formula	space group	case	functional	remark	result	experiment
TiGeO$_{4}$	Cmmm	neutral interstitial hydrogen, 24-atom supercell	DFT (r2SCAN)	-	largest displacement magnitude among host-lattice atoms 0.205 Å	-
NaCl-type neptunium nitride	-	-	DFT (PBEsol)	-	mean density of states in a window of roughly ±0.2 eV centred on E$_{F}$ 1.978 states/eV per atom; average Fermi velocity 1.681 10⁵ m/s; degree of spin polarisation around E$_{F}$ 69.92 %; largest single-site spin moment (m$_{max}$) 2.377 μB	ordered moment 1.4 μB (polycrystal, for Np)
GeS (germanium monosulfide)	P6$_{3}$mc	sheet, 2 monolayers	rVV10	doubtful	conduction band minimum below the vacuum level 5.24 eV	GeS (Pnma): electron affinity 4.11 eV (photoemission ionisation energy minus band gap)
CaSb$_{7}$Te$_{6}$	Cm	middle impurity pair	DFT (LDA)	doubtful: it includes the strain energy of another functional's geometry	energy of the pair relative to the two isolated defects 1.894 eV	-
Mn5Ge	-	(100) film, about 7 Å thick, with Cu for the outermost Mn	DFT (PBEsol)	doubtful: the cells may be in different spin or electronic states, so their differences needn't come from the stated change	net spin moment 0.53 Bohr magnetons per atom	-
Y$_{8}$GaAl$_{2}$	P$\bar{1}$	neutral aluminum vacancy, 33-atom supercell, elemental reference states	BEEF-vdW	doubtful: it includes the strain energy of another functional's geometry	E$_{form}$ 1.92 eV	-
SrSnS$_{2}$F	P4/nmm	neutral strontium vacancy, 40-atom supercell	DFT (r2SCAN)	-	mean outward relaxation of the nearest neighbours around the defect 0.234 Å; largest displacement magnitude among host-lattice atoms 0.253 Å	-
Ag2GaAl4	R-3m	Zn substituting for Ag, 1 in 8	DFT (PBEsol)	-	ΔE$_{sub}$ 0.34 eV	-
ordered Mg$_{0.5}$Cd$_{0.5}$Te$_{0.5}$Se$_{0.5}$	Cc	-	hybrid DFT (HSE06)	-	calculated energy gap 2.29 eV	-
(110) Fr2KAlCl6 surface	Fm-3m, #225	7.5 Å film	DFT (r2SCAN)	-	conduction band minimum below the vacuum level 1.68 eV	-
Mn3Co4Pt	P-4m2	Ir substituting for Co (site 2 of 3), 1 in 16	N12	doubtful: the cells may be in different spin or electronic states, so their differences needn't come from the stated change	mean density of states in a window of roughly ±0.4 eV centred on E$_{F}$ 1.483 states/eV per atom; degree of spin polarisation around E$_{F}$ 9.95 %; total magnetization of the cell 9.299 μB; largest single-site spin moment (m$_{max}$) 2.712 μB	-
HfTiNiSi$_{2}$	Pmc2$_{1}$	-	DFT (r2SCAN)	-	E$_{f}$ -0.77 eV atom⁻¹	-
Ga3AlSb4	Amm2	Sn substituting for Sb (next to 4 Ga), 1 in 16	DFT (PBEsol)	-	ΔE$_{sub}$ 0.56 eV	-
alpha-cristobalite germania	-	cobalt substitutional on germanium, 1 in every 8 substituted	DFT (r2SCAN)	-	unit-cell edge length a 5.027 Å; lattice parameter c 7.097 Å; avg. dopant–NN distance (4 neighbors) 1.779 Å	-
wurtzite gallium nitride	-	-	DFT (r2SCAN)	-	unit-cell edge length a 3.189 Å; lattice parameter c 5.195 Å; calculated density 6.078 g/cm^3; mean nearest-neighbour distance 1.950 Å; average distance from N to its 4 nearest neighbors 1.951 Å	a = 3.189, c = 5.184 Å (α), density 6.1 g/cm³ (hexagonal, 293 K)
MgScIrPt	P4mm	cadmium substitutional on magnesium, 1 in every 8 substituted	hybrid DFT (HSE06)	-	mean density of states in a window of roughly ±0.4 eV centred on E$_{F}$ 0.187 states/eV per atom	-